Computed values

Al2Co2Y in I4/mmm, #139; DFT-r2SCAN; DOS at the Fermi level: 0.18 per eV per atom
A15 trivanadium silicide in Pm-3n, #223; DFT-r2SCAN; unscreened free-carrier plasma energy ħω_p: 3.46 eV; fraction of incident sunlight absorbed by an opaque specimen: 38 %; visible light transmittance of a 10 nm film: 15 %; average imaginary part of the interband relative permittivity (800–2500 nm): 46; vs expt.: plasma energy 3.4 eV (Drude fit to optical constants)
EuRbFr2Cl6 in R-3m, #166; r2SCAN+rVV10; modulus of the Eu atomic spin moment with SO coupling: 6.07 Bohr magnetons; total spin mag. moment incl. SO coupling: 5.98 μB per formula unit
AuPt9Mg2 in P4/mmm, #123; DFT-r2SCAN; ε″ (interband, 3 eV): 11; ε″ (interband, 5 eV): 4.7
Al2AuSc in Cmcm, #63; DFT-r2SCAN; ε″ (interband, 3 eV): 13; ε″ (interband, 5 eV): 8.5
SnLa2Se in I4_1/amd, #141, 119Sn Mössbauer resonance; r2SCAN+rVV10; Sn Mössbauer shift δ (w.r.t. CaSnO3 or SnO2): 2.04 mm/s; electric quadrupole splitting at the tin nucleus: 0.17 mm/s; V_zz at the Sn nucleus: -2.09 ×10²¹ V/m²; η of the EFG at Sn: 0.00
LiMnSb in P4/nmm; DFT-r2SCAN; calculated VBM–CBM gap: 0.83 eV
BaPbS2O8 in Pmc2_1, #26; r2SCAN shifted to the HSE06 gap+SOC; index of refraction for a-polarized light (589 nm): 1.81; index of refraction along b at a wavelength of 589 nm: 1.82; refractive index n_c at 589 nm: 1.83
C8H8ClNO2 in P2_1, #4; r2SCAN+rVV10; average Bader volume of C: 9.1 Å3; average Bader volume of H: 5.5 Å3; average Bader volume of O: 15.2 Å3; average Bader volume of N: 16.4 Å3; average Bader volume of Cl: 29.7 Å3
Al3IrLa3Ge2 in P-62m, #189; DFT-r2SCAN; ε″ (interband, 0.5 eV): 5.8; ε″ (interband, 0.75 eV): 7.9; ε″ (interband, 1 eV): 16; ε″ (interband, 1.25 eV): 19; ε″ (interband, 1.5 eV): 20; ε″ (interband, 2 eV): 21
Pt6Pd2La2P in Amm2, #38; DFT-r2SCAN; V_zz at the La nucleus: 6.55 ×10²¹ V/m²; η of the EFG at La: 0.04; magnitude of the La quadrupole coupling constant: 32.6 MHz; highest pure quadrupole resonance frequency of lanthanum: 6.99 MHz; V_zz at the P nucleus: 2.19 ×10²¹ V/m²; η of the EFG at P: 0.10
GaZnHf4C2 in P-6m2, #187; DFT-r2SCAN; volume: 16.3 Å³/atom
C8H8Br2N2O3 in Cc; r2SCAN+rVV10 shifted to the HSE06 gap; principal refractive index at 589 nm (axis inclined 33° to c): 1.71; principal refractive index at 589 nm (30° from a): 1.75; index of refraction along b at a wavelength of 589 nm: 1.81
Ga3InPt4Ba2 in P-4m2, #115; DFT-r2SCAN; CIE 1976 lightness: 82; a* value: -1; CIE b*: 16; CIELAB chroma C*: 16
AuCuY in P-6m2, #187; DFT-r2SCAN; average Bader volume of Y: 15.5 Å3; average Bader volume of Cu: 17.7 Å3; average Bader volume of Au: 26.8 Å3
C18H42O2OsP2 in P-1, #2; r2SCAN+rVV10; volume: 8.0 Å³/atom